Calculated properties

* Mo<sub>2</sub>S<sub>3</sub>Se (space group P-3m1), ordered P-3m1 structure with 5% unlike-atom pairs: HSE06@PBE theoretical energy band gap 1.01 eV; vs experiment: Mo2S3Se (alloy, P63/mmc): optical gap 1.79 eV (1 layer, photoluminescence)
* ε-tantalum(III) nitride (space group P-62m), biaxially strained by -3% in the (0001) plane: revTPSS theoretical energy band gap 0.00 eV; vs experiment: unstrained TaN (ε, hexagonal, P-62m): band gap 0 eV (a metal, no gap)
* ZnHgTe2 (space group R3m), +2% biaxial strain in the (0001) plane: DFT (LDA) theoretical energy band gap 0.00 eV
* LuScSi<sub>2</sub>O<sub>7</sub> (space group C2), strained +3.6% in shear between [010] and [001]: HSEsol theoretical energy band gap 6.61 eV
* SnS<sub>2</sub> (stannic sulfide) (space group I-42d), biaxially strained by +2.4% in the (001) plane, cell otherwise fixed: HSE06@PBE theoretical energy band gap 2.88 eV; vs experiment: unstrained SnS2 (2H polytype, hexagonal layered, P-3m1): band gap 2.25 eV (single crystal, 300 K, FTIR optical absorption)
* Al<sub>4</sub>P<sub>3</sub>As (space group Amm2), uniaxial strain ∥ [010]: +2.4%: hybrid DFT (HSE06) theoretical energy band gap 2.04 eV
* Si3Ge5 (space group Cm): DFT (r2SCAN) theoretical energy band gap 0.41 eV
* Li2TiF6 (space group P42/mnm): PBEsol0 theoretical energy band gap 7.44 eV
* WSi<sub>3</sub>O<sub>8</sub> (space group Pmm2): DFT-PBEsol theoretical energy band gap 0.00 eV
* ZrW<sub>3</sub>TiC<sub>5</sub> (space group R3m), pressurized to 6 GPa: DFT-PBEsol theoretical energy band gap 0.00 eV
* In<sub>2</sub>YAlN<sub>4</sub> (space group Cm): DFT-PBE theoretical energy band gap 0.67 eV
* matlockite (PbFCl) (space group P4/nmm): r2SCAN+rVV10 theoretical energy band gap 3.90 eV; vs experiment: optical gap 4.59 eV (single crystal, transmission edge)
* In<sub>2</sub>SeS (space group P-6m2): HSE06@PBE theoretical energy band gap 1.17 eV
* Zr<sub>5</sub>Al<sub>2</sub>C<sub>3</sub> (space group R-3m), uniaxial ε_[0001] = -2.4%, ε<sub>⊥</sub> = 0: DFT-PBEsol theoretical energy band gap 0.00 eV
* BaCaHf2O6 (space group Imm2): DFT-PBE theoretical energy band gap 4.06 eV
* PbSO<sub>4</sub> (plumbous sulfate), sheet, lattice fixed to that of SnSO<sub>4</sub>: DFT-PBEsol theoretical energy band gap 4.16 eV